* 2H-InAs: DFT (PBE) mean atomic volume 29.6 Å^3/atom [lab value: InAs (F-43m): volume 27.79 Å³/atom (diffraction)]
* Nb₂W₃C₂N₃ in P-6m2, No. 187, -1% isotropic strain within the (0001) plane: DFT (PBE) mean atomic volume 10.6 Å^3/atom